DFT results

Within r2SCANh, Mg2ZnO3 (#71) is found to have a calculated band gap of 4.55 eV.
NbWAl (#107) was studied in rev-vdW-DF2, where its calculated band gap equals 0.00 eV.
ordered Ga0.25Al0.75N (#215) (+1.5% biaxial strain in the (111) plane, other dimensions held) was studied in PBEsol, where its calculated band gap equals 3.09 eV. When Ga0.25Al0.75N (alloy, wurtzite, P63mc) is measured, the band gap is 5.25 eV (film, 300 K, deep-UV photoluminescence).
BaPt2Cu3 (P6/mmm) was studied in r2SCAN+SOC, where its calculated band gap equals 0.00 eV.
Cu4Hg2SiGeS8 (#6) (+0.5% uniaxial strain along [100]) was studied in optB88-vdW, where its calculated band gap equals 0.29 eV.
PtNiSi2 (#31) was studied in rSCAN, where its calculated band gap equals 0.00 eV.
PdAgC2 (#194) was studied in HSE06, where its calculated band gap equals 0.00 eV.
LaAg2GeSi (#107) was studied in HSE06, where its calculated band gap equals 0.00 eV.
rock-salt NaCl (Fm-3m) was studied in PBEsol, where its calculated band gap equals 5.02 eV. In the lab, NaCl (Fm-3m) shows a band gap of 8.5 eV (NaCl structure, approximate value).
Within HSE06, Sc3HfGa2C2 (#156) is found to have a calculated band gap of 0.00 eV.
BiSeCl (bismuth selenochloride) (#11) was studied in HSE06+D3(BJ), where its calculated band gap equals 1.61 eV.
TaW2Ru2 (#139) was studied in PBEsol+DMFT, where its calculated band gap equals 0.00 eV.
Within r2SCAN0, AuAlS2 (#166) (+2% biaxial strain in the (0001) plane) is found to have a calculated band gap of 3.54 eV.
kesterite-type CZTSe (at 1.5 GPa) was studied in r2SCAN (remark: doubtful: the gap is so narrow that the bands may be crossed or inverted), where its calculated band gap equals 0.13 eV. As measured, Cu2ZnSnSe4 (I-4) at ambient pressure has a band gap of 1.0 eV (direct).
Within HSE06, Sr4NBiO (#107) is found to have a calculated band gap of 0.90 eV.
copper molybdate-III (#2) (-3% biaxial strain in the (010) plane) was studied in HSE12 (remark: not the ground state), where its calculated band gap equals 3.56 eV.
Within HSEsol, ordered Si0.375Ge0.625 (#25) is found to have a calculated band gap of 0.91 eV.
Within vdW-DF-cx, PbCdSn2Se4 (#12) is found to have a calculated band gap of 0.44 eV.
Within HSE06, Nb2Ni3Co (#166) (at 5 GPa) is found to have a calculated band gap of 0.00 eV.
Within r2SCAN, YGaV2O8 (#82) is found to have a calculated band gap of 2.26 eV.
Within PBEsol, YAlCO (R-3m) is found to have a calculated band gap of 0.54 eV.
Li4Hf2ZnIn5 (I4/mmm) was studied in optB86b-vdW, where its calculated band gap equals 0.00 eV.
Within HSE06, LaPdZnGe2 (#119) (+2% biaxial strain in the (110) plane) is found to have a calculated band gap of 0.00 eV.
Within HSE06, MgYAu2Cd2 (#164) (+1.5% biaxial strain in the (0001) plane, other dimensions held) is found to have a calculated band gap of 0.00 eV.
AgCuBi (#107) (on the lattice of AgCuIn) was studied in HSEsol, where its calculated band gap equals 0.00 eV.
Within HSE06, Na2MnI5Br (#107) is found to have a calculated band gap of 0.00 eV.
Within rMS-RPBEl, ordered Ba0.75Sr0.25 (#225) is found to have a calculated band gap of 0.00 eV.
Within HSE06, Ta3AuZn2 (#123) (on the lattice of Ta3CuZn2) is found to have a calculated band gap of 0.00 eV.
Within v2-sregTM, ScAu2Cd (#225) (on the lattice of CeAu2Cd) is found to have a calculated band gap of 0.00 eV.
NaPt3B (#191) was studied in HSE06, where its calculated band gap equals 0.00 eV.
α-tungsten trioxide (#130) was studied in rev-vdW-DF2, where its calculated band gap equals 1.18 eV. When WO3 (P21/c) is measured, the band gap is 2.6 eV (n-type).
Within HSE12s, CuAl5 (P-3m1) (on the lattice of AgAl5) is found to have a calculated band gap of 0.00 eV.